DFT results

Compound  Space group  System  Method  Remark  Result  measured
Zn6SeSTe4  I222  ε_biax = -2.4% in the (010) plane  HSE  -  distance from sulfur to the furthest atom in its first coordination sphere 2.435 Å; perpendicular strain ε⊥ along the (010) normal 1.974 %  -
RhBa  P63/mmc  -  MACE-MPA-0 (machine-learned potential)  -  minimum optical phonon frequency ω_min at the Γ point (imaginary modes negative) -40.65 cm-1  -
CdAlSbSe  R3m  -  PET-OMAD-S (machine-learned potential)  -  volume per atom 28 Å³ per atom  -
Zn2MgO3  P3m1  ε_biax = +3% in the (0001) plane  HSE  -  calculated Eg 2.9 eV  Zn2MgO3 (alloy, P63mc): band gap 3.99 eV (film, optical transmission)
Na3PS3  R3m  -  r²SCAN  doubtful  hole effective mass mh* harmonically averaged over directions 0.867 m0  -
InNiSn  P42/mmc  -  PET-OMat-S (machine-learned potential)  -  compression modulus 75 GPa  -
B8 BeSe  -  -  GGA-PBEsol  -  compression modulus 96 GPa  BeSe (F-43m): bulk modulus 92.2 GPa
GaMn  Cmcm  +3.6% shear, axes [100] and [010]  HSE  -  electronic DOS in a window of about ±0.2 eV centered on the Fermi energy 0.433 states/eV per atom; spin polarization ratio near the Fermi energy -46.50 %; largest local magnetic moment (spin contribution) 4.063 μ_B; strain energy Es 1.045 meV/atom; τ 0.650 GPa  -
BaSrPdAl  R3m  -  HSE  -  electronic DOS in a window of about ±0.2 eV centered on the Fermi energy 0.809 states/eV per atom; mean magnitude of the group velocity on the Fermi surface 4.024 10⁵ m/s  -
Cu2V3  I4/mmm  P = 9 GPa  GGA-PBEsol  without LO-TO splitting  ω_max(Γ) 338 cm-1  -
Al2RuTi3  P4/mmm  -  GGA-PBEsol  without LO-TO splitting  ω_max(Γ) 327 cm-1  -
Sb3GaS4Te2  Cm  -  revTPSS  doubtful: it includes the strain energy of another functional's geometry  enthalpy of formation -0.1 eV atom⁻¹  -
La2MgSiO6  R-3  -  BEEF-vdW  -  hole effective mass mh* harmonically averaged over directions 1.824 m0  -
Sn4AuNi  P4/mmm  -  LDA  -  volume per atom 22 Å³ per atom  -
ordered YAgTe0.5S0.5Se  Cm  -  r2SCAN+SOC  -  me* 0.48 m0  -
ordered Ge0.2Si0.8  C2/m  -  PET-OMat-S (machine-learned potential)  -  volume per atom 21 Å³ per atom  -
TlSrBaRbI6  R3  -  HSE  -  ρ 4.055 g cm⁻³; avg. NN distance rNN 3.373 Å; lattice parameter a 8.897 Å; lattice constant c 22.87 Å; average distance d_avg from Ba to the 6 nearest atoms 3.447 Å; average distance d_avg from Sr to the 6 nearest atoms 3.303 Å  -
CaBa3N2O  P4/mmm  -  r²SCAN  without LO-TO splitting  ω_max(Γ) 402 cm-1  -
ordered InAl0.5Ga0.5S3  P1  cell parameters taken from In2AlGaSe6  GGA-PBEsol  -  static dielectric constant 10  -
KFrBr2  R-3m  -  PET-MAD-S 1.6+D3(BJ) (machine-learned potential)  -  enthalpy of formation -2.1 eV atom⁻¹  -
Mg2C  Fm-3m  +1.5% biaxial strain in the (110) plane  r2SCAN+D4  without LO-TO splitting  ω_max(Γ) 421 cm-1  -
WGeSi  I4mm  -  GGA-PBEsol  -  compression modulus 211 GPa  -
ordered LiSn0.5Ge0.5Se1.5S0.5  Cm  biaxially strained by +1.6% in the (100) plane, cell otherwise fixed  r²SCAN  -  avg. NN distance rNN 2.418 Å; minimum first-shell coordination distance d_min of Ge 2.260 Å; distance from germanium to the furthest atom in its first coordination sphere 2.383 Å  -
TiWTaC3  P3m1  -  SevenNet-l3i5 (machine-learned potential)  -  enthalpy of formation -0.5 eV atom⁻¹  -
In5Sr  P6/mmm  +1.12% shear, axes [11-20] and [0001]  TPSS  -  electronic DOS in a window of about ±0.2 eV centered on the Fermi energy 0.492 states/eV per atom  -
AlCa3O4F  I4/mcm  -  r²SCAN  -  volume per atom 12 Å³ per atom  -
La2Zr2O5Te2  I4/mmm  at 6 GPa  HSE  -  lattice parameter a 4.066 Å; lattice constant c 25.41 Å; ρ 6.288 g cm⁻³; avg. NN distance rNN 2.322 Å  -
CuY2Mg  P4/mmm  -  LDA  -  electronic DOS in a window of about ±0.2 eV centered on the Fermi energy 1.077 states/eV per atom; mean magnitude of the group velocity on the Fermi surface 2.688 10⁵ m/s  -
InGaSbP  Cm  -  HSE  -  calculated Eg 0.5 eV  -
NiLaGe  I41md  -  revTPSS  -  electronic DOS in a window of about ±0.2 eV centered on the Fermi energy 0.749 states/eV per atom  -
Hg2PbTeSSe  P21  -  WC  doubtful: it includes the strain energy of another functional's geometry  enthalpy of formation -0.3 eV atom⁻¹  -
Rh2Ta5  I4/mmm  -  PBEsol+DMFT  -  maximum PM-phase persistent d-shell moment 0.034 μ_B; maximum equal-time d-shell moment 1.239 μ_B; quasiparticle mass renormalisation 1.027  -